CoCd$_{4}$ in I4/m ((001)-plane biaxial strain: +2.25%) was studied in HSE06, where its computed band gap equals 0.0 eV.
Within PBEsol, silver indium ditelluride in I$\bar{4}$2m ((110)-plane biaxial strain: +1%) is found to have a computed band gap of 1.0 eV. Experimentally, unstrained AgInTe2 (chalcopyrite, I-42d) has a band gap of 0.95 eV.
Within LDA, CdNaCsSe$_{2}$ in I$\bar{4}$m2 is found to have a lowest optical phonon at the zone centre (negative if imaginary) of 53.09 cm⁻¹.
Within PET-OMAD-S (machine-learned potential), SnZnCu$_{2}$Se$_{2}$S$_{2}$ in P$\bar{4}$2$_{1}$m (SL with (m, n) = (2, 2)) is found to have a shear modulus (Hill average) of 25.79 GPa, a Young's modulus (Hill average) of 68.82 GPa, a Poisson's ratio (Hill average) of 0.334, a longitudinal speed of sound in a polycrystal of 4.426 km/s, a transverse speed of sound in a polycrystal of 2.210 km/s and an elastic Debye temperature of 267.7 K.
Ti2SiN in P63/mmc was studied in r2SCAN, where its volume equals 12 Å³/atom.
BiN$_{2}$F$_{5}$ in Immm (+3.6% shear deformation between [010] and [100]) was studied in GW (G₀W₀@HSE06), where its computed band gap equals 7.0 eV.
Zn$_{2}$Cd$_{4}$SSe$_{5}$ in P3m1 was studied in PBE0+SOC, where its computed smallest direct gap equals 2.163 eV.
V$_{2}$YLaO$_{8}$ in I$\bar{4}$m2 (external pressure of 12 GPa) was studied in HSE06, where its computed smallest direct gap equals 4.733 eV.
Within r2SCAN+rVV10, ZnMgTi$_{2}$Lu$_{4}$N$_{2}$ in I4/mmm is found to have an energy of formation of -0.9 eV/atom.
GaNb$_{5}$ in P2/m (under uniaxial strain of +1.5% in the [100] direction) was studied in r2SCAN+D3(BJ), where its density of states within about 0.2 eV of the Fermi level equals 0.814 states/eV per atom.
Within r2SCAN, Co$_{6}$Ti$_{2}$Sc$_{3}$Lu in Cm (remark: doubtful) is found to have an energy of formation of -0.3 eV/atom.
Within HSE06+D3(BJ), Ti$_{2}$HfSSe$_{5}$ in P3m1 (same cell size and shape as HfSn$_{2}$SSe$_{5}$) is found to have a computed smallest direct gap of 0.954 eV.
Ba2WO5 in C2/c was studied in SOGGA (remark: doubtful: it includes the strain energy of another functional's geometry), where its energy of formation equals -2.7 eV/atom.
Within HSE06, BeNaSb in P4/nmm is found to have an energy of formation of -0.2 eV/atom.
Sn$_{3}$Pb$_{3}$SeS$_{5}$ in Cm ((100)-plane biaxial strain: +0.75%) was studied in LDA, where its volume equals 25 Å³/atom.
MgBaC$_{2}$O$_{6}$ in R$\bar{3}$ was studied in r2SCAN, where its density equals 3.840 g/cm³, its mean distance to the nearest neighbour equals 1.515 Å, its lattice constant a equals 5.030 Å, its lattice constant c equals 16.67 Å and its mean distance from the Ba site to its 6 nearest neighbours equals 2.821 Å. Measurements on MgBaC2O6 (norsethite) find a density of 3.84 g/cm³ (calculated from X-ray cell).
SnPd$_{2}$Zr in P6$_{3}$/mmc was studied in PBEsol, where its energy of formation equals -0.8 eV/atom.
Y4In3GaSe2 in Pm (+2.4% uniaxial strain along [010], other dimensions held) was studied in PBEsol, where its density of states within about 0.2 eV of the Fermi level equals 0.246 states/eV per atom, its energy relative to the unstrained cell equals 5.885 meV/atom and its uniaxial stress, positive in tension equals 3.181 GPa.
Within PBEsol, Mn3Pt in P63/mmc (remark: without LO-TO splitting) is found to have a top optical phonon of 318 cm-1.
Within BEEF-vdW, GaInLu in P$\bar{6}$m2 is found to have a volume of 23 Å³/atom.
Within EV93, MoMgSrBaO$_{6}$ in F$\bar{4}$3m is found to have a mean electronic relative permittivity of 4.617, a long-wavelength refractive index (mean over directions) of 2.149 and a birefringence (extraordinary less ordinary index) of 0.000.
Within r2SCAN, BiTlSTe in R3m is found to have an energy of formation of -0.4 eV/atom.
Within HSE06, AlAu$_{2}$ in Cmmm (remark: without LO-TO splitting) is found to have a top optical phonon of 261 cm-1.
Within r2SCAN, InRu$_{2}$Y$_{3}$ in P4/mmm ((110) in-plane biaxial strain of +2%, no out-of-plane cell relaxation) is found to have a mean distance to the nearest neighbour of 3.001 Å, a shortest distance from Y to its first shell of neighbours of 2.915 Å and a longest distance from Y to its first shell of neighbours of 3.500 Å.
orthorhombic beryllium silicon nitride in Pna2$_{1}$ ((001)-plane biaxial strain: -1.6%) was studied in evGW0@r2SCAN (remark: doubtful: the result may have an error that comes from the set-up or the analysis), where its computed band gap equals 6.7 eV.
GaRhCaSr in R3m was studied in SevenNet-l3i5 (machine-learned potential) (remark: without LO-TO splitting), where its top optical phonon equals 223 cm-1.
NiPdGe in P4/nmm (under uniaxial strain of +1.5% in the [110] direction) was studied in PBEsol, where its lowest optical phonon at the zone centre (negative if imaginary) equals 95.45 cm⁻¹.
Co$_{2}$RuScC in P4/mmm was studied in WC, where its net moment equals 0.2 μB/atom.
Within r2SCAN+rVV10, As$_{4}$Se$_{7}$ in P$\bar{1}$ is found to have a density of states within about 0.4 eV of the Fermi level of 0.250 states/eV per atom.
CaAg in Cmcm was studied in r2SCAN, where its volume equals 27 Å³/atom. In the lab, it shows a volume of 27.05 Å³/atom (diffraction).
Within HSE06, MgRaSbH in P3m1 is found to have a lowest optical phonon at the zone centre (negative if imaginary) of 78.57 cm⁻¹.
Ga$_{3}$B$_{2}$P$_{3}$Sb$_{2}$ in R3m ((0001)-plane biaxial strain: -0.5%) was studied in HSE06, where its volume equals 19 Å³/atom.